{"compound": "Na3Cr2ZrSe6", "space_group": "C2/m", "method": "r2SCAN", "site moments (Cr) [μB]": 3.29, "site moments (Zr) [μB]": 0.11}
{"compound": "rubidium cerium bromide Rb3CeBr6", "space_group": "P21/c", "method": "r2SCAN+U", "site moments (Ce) [μB]": 1.01}
{"compound": "thallium lead neptunium chloride Tl2PbNpCl8", "space_group": "P2/m", "method": "r2SCAN+U", "site moments (Np) [μB]": 2.86}
{"compound": "Li2Ni3AsO8", "space_group": "R-3", "method": "r2SCAN+U", "site moments (Ni) [μB]": 0.96}
{"compound": "intermetallic La4RuGa", "space_group": "C2/c", "method": "r2SCAN", "site moments (Ru) [μB]": 0.11, "site moments (Ga) [μB]": -0.04}
{"compound": "magnesium nickel iridium oxide Mg2NiIrO6", "space_group": "P21/c", "method": "r2SCAN+U", "site moments (Ni) [μB]": -1.54, "site moments (Ir) [μB]": 1.06}
{"compound": "cesium cerium iron selenide CsCeFeSe3", "space_group": "Cmcm", "method": "r2SCAN+rVV10", "site moments (Ce) [μB]": -0.84, "site moments (Fe) [μB]": 3.32}
{"compound": "intermetallic Rh5Pt4", "space_group": "I4/mmm", "method": "r2SCAN", "site moments (Pt) [μB]": 0.19}
{"compound": "intermetallic MgZr2Fe", "space_group": "P4/mmm", "method": "r2SCAN", "site moments (Mg) [μB]": -0.04, "site moments (Zr) [μB]": -0.44, "site moments (Fe) [μB]": 1.98}
{"compound": "perovskite YMnO3", "method": "r2SCAN+U", "site moments (Mn) [μB]": 3.35, "observed": "ordered moment 3.89 μB (for Mn, 1.7 K, neutron powder diffraction)"}
{"compound": "Ce2(CN2)3", "space_group": "C2/m", "method": "r2SCAN", "site moments (Ce) [μB]": 0.95}
{"compound": "Na2NiPdF8", "space_group": "Cmmm", "method": "r2SCAN+U", "site moments (Ni) [μB]": 1.71}
{"compound": "CuMg30ZnO32", "space_group": "Pmmm", "method": "r2SCAN+U", "site moments (Cu) [μB]": 0.72}
{"compound": "Hf2FeCo", "space_group": "Fm-3m", "method": "r2SCAN", "site moments (Hf) [μB]": -0.28, "site moments (Fe) [μB]": 1.20, "site moments (Co) [μB]": 1.26}
{"compound": "intermetallic HfNi9Zn2", "space_group": "P4/mmm", "method": "r2SCAN", "site moments (Hf) [μB]": -0.06}
{"compound": "Pu2BrF4", "space_group": "R-3m", "method": "r2SCAN+U", "site moments (Pu) [μB]": 4.85}